Simulation summary

1. Nb4W2CoAl [R-3m, No. 166]: MACE-MPA-0 (machine-learned potential) lowest optical phonon at the zone centre (negative if imaginary) 93.62 cm⁻¹
2. Al2Ga3N3As2 [C2, No. 5], (001) plane strained biaxially by +3%, remaining dimensions unchanged: PBEsol calculated band gap 0.7 eV
3. MgCdHg4S6 [Cm, No. 8], uniaxial strain ε = +1.6% along [100]: r2SCAN hole mass (harmonic mean over directions) 0.285 m_e, energy relative to the unstrained cell 0.903 meV/atom, uniaxial stress, positive in tension 0.757 GPa
4. Ge6O [P-31m, No. 162]: LDA (remark: doubtful: it includes the strain energy of another functional's geometry) formation energy 0.1 eV/atom
5. CaMgGa2Al [I-4m2, No. 119]: r2SCAN formation energy -0.4 eV/atom
6. Ti5Cr [Cmmm, No. 65]: WC density of states within about 0.2 eV of the Fermi level 1.274 states/eV per atom
7. Zr2CoNiSi2 [C2/m]: r2SCAN shortest distance from Co to its first shell of neighbours 2.321 Å, longest distance from Co to its first shell of neighbours 2.545 Å
8. Ag2CdGeTe3Se [Cm]: GW (G0W0 from HSE06) calculated smallest direct gap 0.661 eV
9. Na2LiWO3Cl3 [R3]: DSH calculated band gap 6.3 eV
10. MnFeNi4Ga2 [P4/mmm]: HSE06 calculated band gap 0.0 eV
11. AlPSSe3 [P1, No. 1]: PBEsol formation energy -0.4 eV/atom
12. CaInF6 [Fm-3m, No. 225]: r2SCAN Poisson's ratio (Hill average) 0.385
13. VSn3Se8 [P-3m1, No. 164], -2.25% (0001) biaxial strain: rev-vdW-DF2 density of states within about 0.4 eV of the Fermi level 0.339 states/eV per atom, spin polarisation near the Fermi level 54.35 %, largest spin moment on one atom 1.347 μB, energy relative to the unstrained cell 8.767 meV/atom, mean in-plane stress, positive in tension -2.571 GPa
14. Sb2S2Se [Immm, No. 71]: WC reflectance at 589 nm 61.37 %, refractive index at 589 nm 4.500, extinction coefficient at 589 nm 4.043, refractive index at 193 nm 1.031, extinction coefficient at 193 nm 1.279
15. Ni5Mn3 [I4/mmm]: PBEsol+SOC density of states within about 0.2 eV of the Fermi level 0.998 states/eV per atom, largest spin moment on one atom 3.413 μB, largest orbital moment on one atom, in size 0.039 μB
16. SbGaBr6 [R-3, No. 148]: SevenNet-0 (machine-learned potential) (remark: without LO-TO splitting) highest zone-center phonon 166 cm-1
17. Fe8P2Sb5As [Cm, No. 8]: HISS calculated band gap 0.0 eV
18. Tl2Ni3Se4 [Fmmm, No. 69], shear strain of +2.4% between the [010] and [100] directions: HSE06 mean distance to the nearest neighbour 2.574 Å, shortest distance from Tl to its first shell of neighbours 3.465 Å, longest distance from Tl to its first shell of neighbours 3.905 Å
19. gahnite (ZnAl2O4), shear strain of +1.5% between the [001] and [110] directions: PBEsol energy relative to the unstrained cell 0.921 meV/atom, shear stress 2.093 GPa
20. C14H8Se2 [P21/c, No. 14]: rVV10 volume 11 Å³/atom [experimental value: volume 12.07 Å³/atom (298 K, diffraction)]
21. SrPbSSe [R3m]: B1WC calculated smallest direct gap 2.314 eV
22. Zr2FeSi2 [C2/m, No. 12], uniaxial strain ε = -1.5% along [001]: r2SCAN longest distance from Si to its first shell of neighbours 2.887 Å, mean transverse strain 0.375 %
23. Pd2PtNiSi4 [Amm2, No. 38]: PET-OMat-S (machine-learned potential) shear modulus (Hill average) 50.25 GPa, Young's modulus (Hill average) 136.2 GPa, Poisson's ratio (Hill average) 0.356, longitudinal speed of sound in a polycrystal 5.085 km/s, transverse speed of sound in a polycrystal 2.407 km/s, elastic Debye temperature 335.7 K
24. Nb4ZrC3 [P63/mmc, No. 194]: r2SCAN volume 14 Å³/atom
25. Ca4CdSn2 [R-3m, No. 166], under 8 GPa pressure: PBEsol calculated band gap 0.0 eV
26. LuSc5Se4P4 [P-1, No. 2]: MACE-MPA-0 (machine-learned potential) formation energy -1.4 eV/atom
27. Hg3Sn2Se5 [I4/mmm, No. 139]: PET-OMat-S (machine-learned potential) volume 26 Å³/atom
28. LaV2O6 [C2/m], +3% biaxial strain in the (010) plane: PBEsol+U magnetic moment 0.1 μB/atom
29. MoTiCSi [R3m, No. 160]: r2SCAN volume 13 Å³/atom
30. VCoGe [P4/nmm]: PBEsol density of states within about 0.4 eV of the Fermi level 0.643 states/eV per atom, energy relative to the F-43m order 354.3 meV/atom
31. Fe3Pt4In [Pmmm, No. 47]: PBEsol Young's modulus (Hill average) 225.1 GPa, Poisson's ratio (Hill average) 0.322, longitudinal speed of sound in a polycrystal 4.601 km/s, transverse speed of sound in a polycrystal 2.356 km/s, elastic Debye temperature 323.1 K
32. BeCdSnPbP4 [I-4]: MACE-MPA-0 (machine-learned potential) elastic constant C44 35.91 GPa, Poisson's ratio (Hill average) 0.313, longitudinal speed of sound in a polycrystal 4.526 km/s, transverse speed of sound in a polycrystal 2.360 km/s, elastic Debye temperature 274.3 K